RhGaSe3, Sn atom occupying a Ga lattice site in a sheet, sublattice concentration 1/4 / r2SCAN+D3(BJ) / work function 5.14 eV
4Hb-TaS2, freestanding sheet, 1 monolayer / r2SCAN+D3(BJ) / work function 5.13 eV [experiment: TaS2 (P-3m1): work function = 5.2 eV]